First-principles data

When GaAlAu4Mg2Ca2 (C222) ((010) in-plane biaxial strain of -1.5%) is calculated with MVS (remark: doubtful), the DOS near EF (about ±0.2 eV) is 0.392 states/eV per atom. As measured, Mn3ZnC (Pm-3m) has an ordered moment of 1.3 μB (powder, for Mn, 295 K, neutron diffraction). We ran hybrid DFT (HSE06) on Mn3ZnC (Pm-3m) and found that its DOS near EF (about ±0.2 eV) is 0.118 states/eV per atom, its spin polarization near the Fermi level is 34.00 % and its maximum local spin moment is 3.661 μB. We ran DFT (PBEsol) on Ba2N (P4/nmm) (on the lattice of Ba2O) and found that its DOS near EF (about ±0.2 eV) is 0.632 states/eV per atom. We ran sX-LDA on Mg7In (Fm-3m) and found that its DOS near EF (about ±0.2 eV) is 0.418 states/eV per atom. We ran BEEF-vdW on MnPdLaGe2 (I-4m2) (pressurized to 5 GPa) and found that its DOS near EF (about ±0.2 eV) is 0.462 states/eV per atom, its spin polarization near the Fermi level is -1.54 % and its maximum local spin moment is 3.473 μB. We ran MS2 on PtRu2W (P4/mmm) and found that its DOS near EF (about ±0.2 eV) is 0.428 states/eV per atom and its mean magnitude of the group velocity on the Fermi surface is 5.642 10⁵ m/s. We ran DFT (LDA) on BaMgCu2 (R-3m) (on the lattice of BaMgAu2) and found that its DOS near EF (about ±0.2 eV) is 0.552 states/eV per atom and its mean magnitude of the group velocity on the Fermi surface is 5.343 10⁵ m/s. When SrMgZn4 (P6/mmm) is calculated with MS1, the DOS near EF (about ±0.2 eV) is 0.371 states/eV per atom.